DFT results

Q: What does DFT-r2SCAN give for CeRu4P12 (space group Im-3)?
A: The V/N is 15 Å3/atom.

Q: What does PBE0@PBE give for rhombohedral double perovskite Ba2BiO6Ta (-1% isotropic strain within the (0001) plane)?
A: The computed minimum vertical band gap is 4.512 eV.
When Ba2BiO6Ta (R-3) is measured, the band gap is 3.2 eV (film, 40 nm, optical absorption).

Q: What does DFT-PBEsol give for Sn2GeSiO8 (space group Cmm2) (+3% biaxial strain in the (010) plane)?
A: The computed bandgap energy is 0.7 eV.

Q: What does DFT (LDA) give for CoINiP (space group P3m1) (remark: doubtful: it includes the strain energy of another functional's geometry)?
A: The formation energy per atom is -0.1 eV/atom.

Task: estimate the PET-OMat-S (machine-learned potential) result for zircon-type scandium orthophosphate (space group I41/amd) (+1% biaxial strain parallel to (001), zero out-of-plane strain).
Answer: E_strained − E_unstrained 1.883 meV per atom and average in-plane normal stress (+ tensile, − compressive) 2.694 GPa

Q: What does DFT-PBE give for As3FeZr5 (space group P63/mcm)?
A: The formation energy per atom is -0.8 eV/atom.

Task: estimate the optB88-vdW result for Ge3O8Sn (space group P2) (-1% axial strain in the [001] direction).
Answer: computed bandgap energy 1.2 eV

Task: estimate the DFT-PBE result for PbSnZn2 (space group Pm) (+2% biaxial strain parallel to (001), zero out-of-plane strain).
Answer: N(E) within ~0.2 eV of E_F 0.421 states/eV per atom, average electron speed at the Fermi level 10.64 10⁵ m/s, E_strained − E_unstrained 5.491 meV per atom and average in-plane normal stress (+ tensile, − compressive) 1.896 GPa

Q: What does PET-MAD-S 1.6 (machine-learned potential) give for AgCl6Rb2Sb (space group Fm-3m) (-1.2% isotropic strain within the (111) plane)?
A: The E_strained − E_unstrained is 0.915 meV per atom and the average in-plane normal stress (+ tensile, − compressive) is -0.409 GPa.

Task: estimate the DFT-r2SCAN result for HfN3NbZr (space group I4mm) (-2% isotropic strain within the (110) plane).
Answer: unit cell dimension a 3.161 angstrom, lattice parameter c 13.36 angstrom, crystal density 10.07 g/cm³, mean distance to the closest neighbouring atom 2.167 angstrom, shortest center-to-vertex distance in the Nb coordination polyhedron 2.207 angstrom and distance from niobium to the furthest atom in its first coordination sphere 2.294 angstrom

Task: estimate the DFT-PBEsol result for NiRu3Si4 (space group Pm).
Answer: N(E) within ~0.2 eV of E_F 0.422 states/eV per atom

Q: What does DFT-PBE give for AlCdInO4 (space group R3m) (pressurized to 1.5 GPa)?
A: The unit cell dimension a is 3.348 angstrom, the lattice parameter c is 27.21 angstrom, the crystal density is 6.000 g/cm³, the mean distance to the closest neighbouring atom is 2.012 angstrom, the shortest center-to-vertex distance in the O coordination polyhedron is 1.852 angstrom and the distance from oxygen to the furthest atom in its first coordination sphere is 2.231 angstrom.